First-principles data

- ZrCl3 (space group P63/mcm): rev-vdW-DF2 spin magnetic moment μ$_{S}$ on the zirconium atom 0.00 μ_B
- Au$_{2}$Zr (space group #139): vdW-DF-cx spin magnetic moment μ$_{S}$ on the zirconium atom 0.00 μ_B
- B2 CoZr: r²SCAN+rVV10 spin magnetic moment μ$_{S}$ on the zirconium atom 0.21 μ_B, spin magnetic moment μ$_{S}$ on the cobalt atom 1.48 μ_B
- C15 Fe$_{2}$Zr: MS2 spin magnetic moment μ$_{S}$ on the zirconium atom 0.43 μ_B, spin magnetic moment μ$_{S}$ on the iron atom 1.94 μ_B; vs expt.: ordered moment -0.32 μB (single crystal, for Zr, 4.2 K, polarized and unpolarized neutron diffraction), ordered moment 2.11 μB (for Fe, leaving out a diffuse negative magnetisation, at 4.2 K, by polarised neutron diffraction, on a single crystal)